Computed values

GeSb2STe3 [R3m], sheet, 1 layer / DFT-LDA (remark: doubtful) / electron affinity 4.22 eV
monoclinic Ge3Si7 [Cm], Mg dopant on a Si site (Mg_Si) (site 2 of 7), 1 in 21 / DFT (PBE) / lattice constant a 6.838 Å / lattice constant b 3.950 Å / lattice constant c 16.30 Å / mean distance from the doped site to its 4 nearest neighbours 2.563 Å / change in volume per atom 1.691 %
InTe, I substituting for Te in a sheet, 25% I / WC (remark: doubtful) / work function 4.22 eV
θ-Al2O3 / DFT (PBEsol) / shortest distance between two atoms 1.769 Å
(001) monoclinic intermetallic MgAl surface [P2/m], 7.6 Å film / MACE-MPA-0 (machine-learned potential) / surface energy 0.59 J/m2
(100) orthorhombic OsB2 surface [Pmmn], 7.2 Å film / PET-MAD-S 1.6 (machine-learned potential) / surface energy 2.74 J/m2
Sn3SSe5 [P31m], sheet, 1 layer / r2SCAN+D3(BJ) (remark: doubtful) / ionization energy 6.46 eV
orthorhombic tantalum tungsten molybdenum silicide (TaWMoSi6) [Fmm2], neutral missing Si atom (v_Si) (next to 3 Mo, 5 Si, 1 Ta and 1 W), 27-atom cell, from the pure elements / PET-MAD-S 1.6 (machine-learned potential) / formation energy 2.14 eV
(11-20) rhombohedral Ga2PBi surface [R3m], 4.2 Å film / AM05 / electron affinity 3.36 eV
triclinic Ag2Ga2S3Te [P1] / DFT (PBE) / volume 24.2 Å³/atom
orthorhombic lithium iron chloride (Li2FeCl4) [Cmmm], neutral Fe-on-Li antisite defect (Fe_Li), 28-atom cell, from the pure elements / DFT (PBE) (remark: doubtful: it includes the strain energy of another functional's geometry) / formation energy 3.38 eV
tetragonal lanthanum copper antimonide (LaCuSb2) [P4/nmm], (100)-oriented surface, 8.7 Å film / PBE+D3 / density of states within about 0.2 eV of the Fermi level 0.378 states/eV per atom
tetragonal Li3BN2 [P42/mnm], Ge dopant on a B site (Ge_B), 1 in 4 / HSEsol (remark: doubtful) / net spin moment of the cell 0.250 μB / largest spin moment on one atom 0.065 μB
orthorhombic intermetallic Ag2CuSn [Pmn21] / DFT (PBEsol) / density of states within about 0.2 eV of the Fermi level 0.273 states/eV per atom
trigonal tantalum niobium nitride (TaNbN) [P3m1], (11-20)-oriented surface, 4.6 Å film / r2SCAN+SOC (remark: doubtful: it includes the strain energy of another functional's geometry) / surface energy 2.76 J/m2
Zn8S4Se3Te [Pm] / r2SCAN+D4 / mean electron effective mass 0.16 m_e
MgCdZnTe3 [Imm2] / PET-MAD-S 1.6 (machine-learned potential) / volume 32.3 Å³/atom
orthorhombic hafnium zirconium nitride (HfZrN2) [Pmma] / LAK / density of states within about 0.4 eV of the Fermi level 0.240 states/eV per atom
monoclinic hafnium titanium carbide (Hf3TiC4) [C2/m], neutral missing Hf atom (v_Hf) (site 2 of 2), 32-atom cell, from the pure elements / DFT (PBEsol) / formation energy 9.35 eV
trigonal tantalum tin selenide (TaSnSe4) [P-3m1], Sb dopant on a Ta site (Sb_Ta), 1 in 4 / rev-vdW-DF2 / density of states within about 0.4 eV of the Fermi level 0.245 states/eV per atom
tetragonal LaY3O4I4 [I4mm] / MACE-MPA-0+D3(BJ) (machine-learned potential) / shear modulus (Hill average) 23.09 GPa / Young's modulus (Hill average) 55.49 GPa / highest zone-centre vibration of the computed cell 544.6 cm⁻¹ / energy of mixing from LaOI and YOI in the P4/nmm structure 11.45 meV/atom / Poisson's ratio (Hill average) 0.201
orthorhombic CdMg3SeS3 [Pmm2] / HSE06@PBE / calculated band gap 2.99 eV
AuCu3-type ScIn3 / DFT (PBEsol) / volume 21.9 Å³/atom; vs experimental value: volume = 22.18 Å³/atom (diffraction)
monoclinic GeSi2O6 [C2] / DFT (PBEsol) / lattice constant a 8.659 Å / lattice constant b 4.923 Å / lattice constant c 5.506 Å / β of the conventional cell 90.64 °
orthorhombic Y2SeTe2 [Amm2] / DFT-LDA / shear modulus (Hill average) 13.93 GPa / Young's modulus (Hill average) 38.34 GPa / Poisson's ratio (Hill average) 0.376 / longitudinal speed of sound in a polycrystal 3.728 km/s / transverse speed of sound in a polycrystal 1.660 km/s / elastic Debye temperature 172.8 K
tetragonal thorium oxide (ThO2) [I4/mmm], Cl dopant on an O site (Cl_O), under -2% of biaxial strain in the (001) plane, 1 in 16 / DFT (PBEsol) / net spin moment of the cell 1 μB / largest spin moment on one atom 0.038 μB
triclinic cadmium mercury zinc selenide (Cd2HgZnSe4) [P1], Cu dopant on a Hg site (Cu_Hg), 1 in 4 / DFT (PBE) / substitution energy 0.68 eV
(11-20) trigonal ZnSiN2 surface [P3m1], 9.1 Å film / DFT (PBEsol) / electron affinity 4.10 eV
orthorhombic WMoSe2Te2 [Pmn21], freestanding sheet, 3 layers / PBE+D3(BJ) / cleavage energy 0.61 J/m2
(111) Cs2SnI6 double perovskite surface, 7.0 Å film / DFT (PBE) / surface energy 0.04 J/m2
orthorhombic SnGe3O8 [Pmmm] / DFT-LDA (remark: doubtful: it includes the strain energy of another functional's geometry) / formation energy -1.98 eV/atom
TaW, (100) film, about 11 Å thick, with Nb for the outermost W / DFT (PBEsol) / mean distance to the nearest neighbour 2.728 Å / height between the outermost atoms 9.541 Å / distance from a replaced site to the nearest atom of the rest of the film 2.685 Å